Q: What does r²SCAN0 give for monoclinic Ba7Sr8CrO16 (space group C2/m, #12)?
A: The computed band gap is 3.8 eV.

Q: What does HSE06 give for orthorhombic YSeF (space group Cmcm, #63)?
A: The computed band gap is 3.4 eV.

Q: What does DD-RSH-CAM with spin-orbit coupling give for cubic ordered Hg0.125Cd0.875Te (space group F-43m, #216)?
A: The computed band gap is 1.4 eV.

Task: estimate the r2SCAN result for Ruddlesden-Popper Sr3Fe2O7.
Answer: computed band gap 0.0 eV

Q: What does DD-r²SCANH with spin-orbit coupling give for monoclinic Ba2Cu2HfS5 (space group C2/m, #12)?
A: The computed band gap is 1.2 eV.

Q: What does GW (G₀W₀@r²SCAN) give for Rb3GeSe3 (space group C2/c) (start: r²SCAN)?
A: The computed band gap is 3.5 eV.

Q: What does HSE06 give for hexagonal CuNbS2 (space group P63/mmc, #194)?
A: The computed band gap is 0.5 eV.

Task: estimate the r²SCAN+U result for MgMn2O4 (space group I41/amd).
Answer: computed band gap 1.7 eV

Q: What does rev-vdW-DF2 give for ScSb7(PO4)8 (space group Cm)?
A: The computed band gap is 3.7 eV.

Q: What does r²SCANh give for Zn12TiSi5O24 (space group P1)?
A: The computed band gap is 4.5 eV.

Task: estimate the HSE06 result for orthorhombic KY2AgS4 (space group Cmcm, #63).
Answer: computed band gap 2.2 eV

Q: What does r2SCAN give for tetragonal ErNbSi (space group P4/nmm, #129) (remark: 4f levels left out)?
A: The computed band gap is 0.0 eV.

In experiments on ZrS3 (P21/m), the optical gap is 2.17 eV (monoclinic, single crystal, optical transmission).
Task: estimate the HSE06 result for monoclinic ZrS3 (space group P21/m, #11).
Answer: computed band gap 2.0 eV

Experimentally, LaGaO3 (Pnma) has a band gap of 4.4 eV (orthorhombic perovskite).
Q: What does r²SCAN0 give for orthorhombic LaGaO3 (space group Pnma)?
A: The computed band gap is 6.8 eV.

When NaBiO3 (R-3) is measured, the optical gap is 2.6 eV (at an unstated temperature).
Task: estimate the an optimally tuned hybrid with spin-orbit coupling result for ilmenite NaBiO3.
Answer: computed band gap 3.2 eV

Q: What does r2SCAN give for monoclinic Ga11AlSi36C36N12 (space group Cm, #8)?
A: The computed band gap is 3.0 eV.

Q: What does r2SCAN give for tetragonal Pd12GaBi3 (space group P4/mmm, #123)?
A: The computed band gap is 0.0 eV.

Task: estimate the r²SCANh result for CaMg26Se27 (space group Fm-3m).
Answer: computed band gap 3.1 eV

Q: What does evGW0 give for triclinic Sr4ZrN4 (space group P-1, #2)?
A: The computed band gap is 1.9 eV.

Q: What does HSE06 give for monoclinic Zn3Mo2O9 (space group P21/m, #11)?
A: The computed band gap is 4.5 eV.

Q: What does r2SCAN give for orthorhombic Bi2TiO5 (space group Cmc21, #36)?
A: The computed band gap is 3.1 eV.

Q: What does HSE06 give for monoclinic Zn3Te2Se (space group Cc, #9)?
A: The computed band gap is 2.2 eV.

Experimentally, Y2O3 (cubic, Ia-3) has a band gap of 5.6 eV.
Q: What does r2SCAN give for Y2O3 (space group R-3)?
A: The computed band gap is 4.7 eV.

Task: estimate the HSE06 result for monoclinic CaAlTaO5 (space group C2/c, #15).
Answer: computed band gap 5.6 eV

Task: estimate the r2SCAN result for tetragonal Cu4Au3Al (space group P4/mmm, #123).
Answer: computed band gap 0.0 eV

Task: estimate the PBEsol result for triclinic LiSrHf7O16 (space group P1, #1).
Answer: computed band gap 0.0 eV

Task: estimate the HSEsol result for In3AsTe3 (space group Cm).
Answer: computed band gap 0.4 eV

Q: What does r2SCAN give for rhombohedral Sr2CuO2Br (space group R-3m, #166)?
A: The computed band gap is 2.8 eV.

Q: What does HSEsol give for trigonal Ca7Ag16MgTe16 (space group P-3m1, #164)?
A: The computed band gap is 1.2 eV.

In the lab, Bi2GeTe4 (R-3m) shows a band gap of 0.2 eV.
Task: estimate the evGW0 result for Bi2GeTe4 (space group R-3m).
Answer: computed band gap 1.0 eV

Task: estimate the HSE06 result for olivine-type CaMgGeO4.
Answer: computed band gap 5.6 eV

Task: estimate the HSE06 result for double perovskite Ba2MgUO6.
Answer: computed band gap 3.9 eV